CsCrS2 in R-3m, (11-20) surface, 7.3 Å film
functional: DFT (PBEsol)
largest spin moment on one atom: 2.788 μB

rhombohedral MnZnO3 in R32
functional: DFT-LDA
largest spin moment on one atom: 2.724 μB

hexagonal H4AsF in P63mc, Se substituting for F, 1 in 6
functional: DFT (PBE)
remark: doubtful
largest spin moment on one atom: 0.098 μB

Na8Li4Mn2BrCl15 in P-4m2
functional: DFT (r2SCAN)
largest spin moment on one atom: 4.463 μB

B2 KCl in Pm-3m, Se substituting for Cl, 1 in 16
functional: DFT-LDA
remark: doubtful: differences from other cells or methods may come from unequal k-meshes, smearings or other settings
largest spin moment on one atom: 0.845 μB

rhombohedral Fe2O3(10-11) slab in R-3c, 7.8 Å film
functional: DFT (PBEsol)
remark: doubtful
largest spin moment on one atom: 2.255 μB

rhombohedral RuVO3 in R3c
functional: DFT-LDA
largest spin moment on one atom: 0.967 μB

monoclinic CrF2 in P21/c
functional: DFT (PBE)
largest spin moment on one atom: 3.260 μB
observed: ordered moment 4 μB (distorted rutile, for Cr)

orthorhombic Th2CoN3(100) slab in Immm, 7.0 Å film
functional: DFT (r2SCAN)
remark: doubtful
largest spin moment on one atom: 1.518 μB

monoclinic CoV2O6 in C2/m
functional: DFT (PBEsol)
largest spin moment on one atom: 2.319 μB
observed: ordered moment 4.77 μB (for Co, 4 K, neutron powder diffraction)

orthorhombic NiCrO4 in Cmcm
functional: DFT (PBEsol)
largest spin moment on one atom: 1.388 μB

hexagonal Si12CN15 in P-6
functional: PBEsol+D3
largest spin moment on one atom: 0.663 μB

GdBi2O4Cl in P4/mmm
functional: DFT (PBEsol)
largest spin moment on one atom: 6.775 μB

monoclinic ZnWO4, neutral vacant W site, 24-atom cell
functional: DFT (PBEsol)
remark: doubtful
largest spin moment on one atom: 0.753 μB

CdCl2-type CoCl2 in R-3m
functional: LDA (VWN)
largest spin moment on one atom: 2.466 μB
observed: ordered moment 3.1 μB (rhombohedral, for Co, neutron diffraction)

KRbCrF6 in F-43m
functional: DFT (PBE)
largest spin moment on one atom: 1.993 μB

2H-WSe2, neutral vacant W site, 24-atom cell
functional: DFT-LDA
largest spin moment on one atom: 0.000 μB

rhombohedral BiFeO3 in R3c
functional: DFT (PBE)
largest spin moment on one atom: 3.701 μB
observed: ordered moment 4.11 μB (rhombohedrally distorted perovskite, single crystal, for Fe)

monoclinic GeSi6 in Cm, neutral vacant Si site (site 1 of 12), 42-atom cell
functional: DFT-LDA
largest spin moment on one atom: 0.001 μB

orthorhombic HfTaTi2O8 in Cmm2
functional: DFT (r2SCAN)
largest spin moment on one atom: 0.416 μB

HfSSe, neutral vacant Se site (site 1 of 3) in a sheet, 27-atom cell
functional: DFT-LDA
largest spin moment on one atom: 0.000 μB

monoclinic CsCrCl3 in C2/m
functional: DFT (r2SCAN)
remark: not the ground state
largest spin moment on one atom: 3.749 μB
observed: CsCrCl3 (phase not stated): ordered moment 3.2 μB (for Cr, neutron diffraction)

orthorhombic FePI in Pmn21, neutral antisite Fe on the P sublattice, 24-atom cell
functional: DFT (PBEsol)
largest spin moment on one atom: 2.620 μB

tetragonal CdCr2S4 in I41/amd
functional: optB88-vdW
largest spin moment on one atom: 3.061 μB
observed: CdCr2S4 (normal cubic spinel, Fd-3m): ordered moment 3 μB (single crystal, for Cr, 2 K, SQUID magnetometry)

rhombohedral AuCrS2 in R-3m
functional: DFT-LDA
largest spin moment on one atom: 2.672 μB

orthorhombic ZrRuO4 in Cmmm
functional: DFT-LDA
largest spin moment on one atom: 0.977 μB

cubic Rb2PbCl6 in Fm-3m, Ga substituting for Pb, 1 in 4
functional: DFT (PBEsol)
remark: doubtful: the cell's symmetry or starting geometry may have kept it from a lower structure
largest spin moment on one atom: 0.029 μB

Cs2MgTiBr6 in P-3m1
functional: optB88-vdW
largest spin moment on one atom: 1.639 μB

rhombohedral MnBi2Te4 in R-3m, ultrathin sheet, 1 layer
functional: LDA (VWN)
largest spin moment on one atom: 4.237 μB

α-KHF2 in I4/mcm, O substituting for F, 1 in 16
functional: DFT (r2SCAN)
remark: doubtful
largest spin moment on one atom: 0.372 μB

cubic CoMgCr4O8 in F-43m
functional: MS2
remark: not the ground state
largest spin moment on one atom: 2.861 μB

Cs4HfZrI12 in R-3m, neutral I vacancy (next to 1 Hf), 36-atom cell
functional: DFT (PBEsol)
largest spin moment on one atom: 0.210 μB